DFT results

compound  symmetry  case  method  calculated band gap [eV]  experiment
Mg3Pt3As4  P-43m  -  PBEsol  0.0  -
C15 MgZn2  Fd-3m  -2% biaxial strain in the (001) plane  PBEsol  0.0  unstrained MgZn2 (P63/mmc): band gap 0 eV (metallic, no gap)
Hf₃Ti₃Al₆C₁₀  P-3m1  on the lattice of Hf3V3Al6C10  r2SCAN  0.0  -
C54 TiSi₂  -  at 8 GPa  RPBE  0.0  TiSi2 (Fddd) at ambient pressure: band gap 0 eV (a metal, no gap)
Hf5SiN8  I-4  -  mBJ  2.6  -
CaLaScO₄  I4mm  -  PBE  2.4  -
In2Ga3AlAs6  P1  -2.4% biaxial strain in the (001) plane  PBE  0.4  -
zinc-blende CdS  -  -  HSE06@PBE  1.9  band gap 2.42 eV (sphalerite, 298 K)